With r²SCAN, we obtain for TaNbW6 [P4/mmm] a density of states within about 0.4 eV of the Fermi level of 0.386 states/eV per atom.

With DFT-LDA, we obtain for Sn2ZrGe3Se12 [P1] (remark: doubtful: it includes the strain energy of another functional's geometry) a formation energy of -0.29 eV per atom.

With PBEsol+DMFT, we obtain for GaV2C [P63/mmc] (ε_[1-100] = -1%, uniaxial) a largest lasting moment of a d shell in the paramagnet of 0.151 μB, a largest instantaneous moment of a d shell of 1.792 μB and a mass enhancement of the quasiparticles of 1.214.

With HSE, we obtain for MgPbZnSe3 [P63mc] (at 6 GPa) a volume of 25.7 Å³ per atom.

With DFT-LDA, we obtain for Au3PdIn2 [P3m1] (remark: doubtful: it includes the strain energy of another functional's geometry) a formation energy of -0.11 eV per atom.

Measurements on Ni2B (I4/mcm) find a volume of 8.82 Å³/atom (diffraction). With AM05, we obtain for Ni2B [I4/mcm] a volume of 8.5 Å³ per atom.

With GGA-PBEsol, we obtain for Sc2ZnO [R-3m] (remark: without LO-TO splitting) a highest zone-center phonon frequency of 417 cm⁻¹.

In experiments on unstrained CdSe (P63mc), the volume is 28.05 Å³/atom (diffraction). With r²SCAN, we obtain for zinc-blende CdSe [F-43m] (ε_[111] = +2.25%, uniaxial) a volume of 29.2 Å³ per atom.

With PET-MAD-S 1.6+D3(BJ) (machine-learned potential), we obtain for Ga3AlP2As2 [Fmm2] (+1.5% biaxial strain in the (100) plane, other dimensions held) an energy relative to the unstrained cell of 5.426 meV/atom and a mean in-plane stress, positive in tension of 2.608 GPa.

With PET-OMat-S (machine-learned potential), we obtain for Cr5Ta3 [Cmmm] a bulk modulus of 210 GPa.

With r²SCAN+D3(BJ)-ATM, we obtain for Na2SiMoN4 [I-4] ((001) in-plane biaxial strain of +4.5%) a volume of 13.8 Å³ per atom.

Calculations on GaBr2I [C2/m] (at 6 GPa) with r²SCAN+D3(BJ) yield a lattice constant a of 11.52 Å, a lattice constant b of 6.913 Å, a lattice constant c of 6.734 Å, a density of 5.204 g/cm³, a mean distance to the nearest neighbour of 2.338 Å and a shortest distance from Ga to its first shell of neighbours of 2.250 Å.